| compound | symmetry | case | experimental value | functional | volume [Å³/atom] |
|---|---|---|---|---|---|
| KF | Fm-3m | at 7.5 GPa | KF (Fm-3m) at ambient pressure: volume 19.11 Å³/atom (diffraction) | PET-MAD-S 1.6 (machine-learned potential) | 16.2 |